According to HSE12, monoclinic Pt2Cu (C2/c, monoclinic) has a calculated E_gap of 0.00 eV. At the r2SCAN level, In4AlN2Sb3 (R3m) (remark: without LO-TO splitting) shows a highest phonon wavenumber at q = 0 (without LO–TO splitting) of 685 cm-1. According to PBEsol, monoclinic SrSc2O4 (P21/m, monoclinic) (remark: doubtful) has an electron effective mass m* of 1.41 m_0. According to r2SCAN, rhombohedral Sr2PtAl (R3m, rhombohedral) (-2% [11-20] uniaxial strain) has a V/N of 34.0 Å³/atom. At the HSE06 level, orthorhombic Ta2Nb3 (Fmmm, orthorhombic) shows a lowest optical phonon frequency at Γ (imaginary shown as negative) of 52.11 cm-1. According to PET-OMat-S (machine-learned potential), tetragonal Cu5InP (P4/mmm, tetragonal) has a V/N of 14.1 Å³/atom. According to r2SCAN, orthorhombic Sc3AlN4 (Cmmm, orthorhombic) ((001) biaxial strain, ε = -1%) has a lattice parameter a of 6.154 Å, a b-axis length of 8.762 Å, a lattice constant c of 3.132 Å, a mass per unit volume of 4.285 g cm⁻³, a mean nearest-neighbour distance of 2.166 Å and a minimum first-shell distance around Sc of 2.192 Å. According to r2SCAN+rVV10, trigonal Nb3Sn2S5Se5 (P3m1, trigonal) has a V/N of 22.3 Å³/atom. At the r2SCAN level, BaSrCa2Sb2O (I4mm) (-3.6% biaxial strain in the (001) plane) shows an elastic strain energy of 27.36 meV per atom and a mean in-plane stress (negative in compression) of -4.348 GPa. According to r2SCAN0, triclinic Ca2HfZrGe2O10 (P-1, triclinic) (remark: doubtful: the cells may differ in a second way, such as a distortion that only some of them made, so their differences needn't come from the stated change) has a calculated E_gap of 6.85 eV. At the PBEsol level, trigonal Cd2ZnTe3 (P3m1, trigonal) shows a lowest optical phonon frequency at Γ (imaginary shown as negative) of 26.86 cm-1. In the lab, unstrained CrPt3 (Pm-3m) shows a volume of 14.52 Å³/atom (diffraction). According to r2SCAN, L12 CrPt3 (Pm-3m, cubic) ((001) biaxial strain, ε = -1.5%) has a V/N of 14.6 Å³/atom. At the MACE-MPA-0 (machine-learned potential) level, rhombohedral MnSiO3 (R-3, rhombohedral) ((0001) biaxial strain, ε = +0.8%) shows an elastic strain energy of 1.748 meV per atom and a mean in-plane stress (negative in compression) of 3.497 GPa. At the LAK level, trigonal Ba3P2 (P-3m1, trigonal) shows a calculated lowest direct bandgap of 0.910 eV. According to r2SCAN, triclinic Mg2ScWSO5 (P1, triclinic) has a V/N of 12.3 Å³/atom. At the rVV10 level, LiGaSSe (R3m) (remark: without LO-TO splitting) shows a highest phonon wavenumber at q = 0 (without LO–TO splitting) of 404 cm-1. According to PBEsol on HSE06 bands + spin-orbit coupling, rhombohedral InBPSb (R3m, rhombohedral) (-0.5% [0001] uniaxial strain) has a direction-averaged μ_e at 300 K of 323.3 cm² V⁻¹ s⁻¹, a longitudinal electron mobility (parallel to stress, 300 K) of 344.7 cm² V⁻¹ s⁻¹, an average μ_e perpendicular to the stress direction at T = 300 K of 312.6 cm² V⁻¹ s⁻¹, a hole mobility μ_h at 300 K (averaged over directions) of 1108 cm² V⁻¹ s⁻¹ and a μ_p (⊥ stress, avg., 300 K) of 1471 cm² V⁻¹ s⁻¹. At the r2SCAN level, B2AsSb (R3m) shows a lowest optical phonon frequency at Γ (imaginary shown as negative) of 85.01 cm-1. At the r2SCAN-L level, tetragonal Ca6MgCd3Ga2 (I4mm, tetragonal) shows a N(E) within ~0.4 eV of E_F of 0.609 states/eV per atom. According to vdW-DF-cx, tetragonal NbRh (P4/mmm, tetragonal) (+2.4% [100]/[001] shear strain) has a N(E) within ~0.2 eV of E_F of 0.824 states/eV per atom, a mean magnitude of the group velocity on the Fermi surface of 6.076 10⁵ m/s, an elastic strain energy of 3.409 meV per atom and a shear stress component of 2.874 GPa. At the PBEsol level, trigonal CaSn2 (P-3m1, trigonal) (+4.5% [11-20] uniaxial strain) shows a lowest optical phonon frequency at Γ (imaginary shown as negative) of 133.7 cm-1. According to r2SCAN, AlBiS2 (C2/c) has a V/N of 22.0 Å³/atom. At the SevenNet-l3i5 (machine-learned potential) level, monoclinic La4SnGe3 (Cm, monoclinic) shows a transverse sound velocity v_t of the polycrystalline aggregate of 1.807 km/s and an elastic-constant Debye temperature T_D of 197.5 K. At the HSE06@PBE level, rhombohedral RbTlO2 (R-3m, rhombohedral) shows a calculated lowest direct bandgap of 2.180 eV. At the PET-MAD-S 1.6+D3(BJ) (machine-learned potential) level, trigonal KAgPtF6 (P312, trigonal) shows a lowest optical phonon frequency at Γ (imaginary shown as negative) of -37.52 cm-1. According to PBEsol, Cs5H3F2 (C2/m) has an electron effective mass m* of 0.62 m_0. According to PBEsol, TaWMo2C4 (Pmm2) has a compression modulus of 363 GPa. At the PET-MAD-S 1.6 (machine-learned potential) level, orthorhombic MgCdHgS3 (Imm2, orthorhombic) shows a V/N of 24.7 Å³/atom. According to HSE06, trigonal Bi2O2S (P-3m1, trigonal) ((0001) biaxial strain, ε = -2%) (remark: without LO-TO splitting) has a highest phonon wavenumber at q = 0 (without LO–TO splitting) of 390 cm-1. According to PBEsol, orthorhombic CdHgZnSe3 (Imm2, orthorhombic) has a formation energy per atom of -0.47 eV/atom. According to PET-OMAD-S (machine-learned potential), tetragonal Sr2Ir2GaSn (P4mm, tetragonal) has a lowest optical phonon frequency at Γ (imaginary shown as negative) of 80.54 cm-1. According to PET-OMAD-S (machine-learned potential), tetragonal Cs4TlI4Cl (I4, tetragonal) (+0.8% [100] uniaxial strain) (remark: without LO-TO splitting) has a highest phonon wavenumber at q = 0 (without LO–TO splitting) of 112 cm-1.